Calculated properties

Within DFT (PBEsol), Pb3Ru2O7 (I4/mmm) (remark: doubtful) is found to have a largest spin moment on one atom of 0.545 μB. Within DFT (PBE), CsFeS2 (Immm) (-3% biaxial strain in the (001) plane) is found to have a largest spin moment on one atom of 2.663 μB, an energy relative to the unstrained cell of 7.618 meV/atom and a mean in-plane stress, positive in tension of -1.509 GPa. Within MS2, trigonal Mg2Mn4S5Se (#156) is found to have a largest spin moment on one atom of 4.454 μB. orthorhombic Hf2O8VZr (#25) was studied in DFT (PBE), where its largest spin moment on one atom equals 0.900 μB. tetragonal ordered MnSe0.5Te0.5 (#115) was studied in LAK (remark: not the ground state), where its largest spin moment on one atom equals 4.483 μB. cubic Eu12PbRh6 (#204) was studied in PBE+U, where its largest spin moment on one atom equals 6.780 μB. Within WC, rhombohedral CdCoO6Zn4 (#146) is found to have a largest spin moment on one atom of 2.591 μB. Within WC, rhombohedral AlBi2FeO6 (#146) (ε_[0001] = +3%, uniaxial) (remark: not the ground state) is found to have a largest spin moment on one atom of 3.698 μB, an energy relative to the unstrained cell of 5.297 meV/atom and a uniaxial stress, positive in tension of 4.663 GPa. Hg2CuTi-type CoSiTi2 (+2% biaxial (001) strain at constant perpendicular cell length) was studied in DFT (LDA), where its largest spin moment on one atom equals 1.246 μB, its energy relative to the unstrained cell equals 12.16 meV/atom and its mean in-plane stress, positive in tension equals 7.305 GPa. orthorhombic FeGeO4Zn (#62) was studied in DFT (r2SCAN), where its largest spin moment on one atom equals 3.660 μB. rhombohedral NiO6Ti2Zn (#146) (ε_[1-100] = -2%, uniaxial) was studied in DFT (PBEsol), where its largest spin moment on one atom equals 1.490 μB, its energy relative to the unstrained cell equals 3.009 meV/atom and its uniaxial stress, positive in tension equals -4.614 GPa. Within DFT (PBEsol), grattarolaite (Fe3O7P) (remark: not the ground state) is found to have a largest spin moment on one atom of 3.691 μB. When it is measured, the ordered moment is 4.3 μB (rhombohedral, non-centrosymmetric, powder, for Fe). Within DFT (PBE), hexagonal B6C2Mn6Nb7 (#175) is found to have a largest spin moment on one atom of 0.000 μB. Within DFT (PBE), MgCr2O4 (Cmc21) (-1% uniaxial strain along [001]) is found to have a largest spin moment on one atom of 2.280 μB, an energy relative to the unstrained cell of 0.858 meV/atom and a uniaxial stress, positive in tension of -2.850 GPa. In the lab, unstrained MgCr2O4 (I41/amd) shows an ordered moment of 1.94 μB (for Cr, neutron diffraction). Within HSE03, CoNiTi2O6 (R3) (+3.6% uniaxial strain along [0001], other dimensions held) (remark: not the ground state) is found to have a largest spin moment on one atom of 2.606 μB. Within PBE+U, FeNi6O8 (R-3m) is found to have a largest spin moment on one atom of 3.930 μB.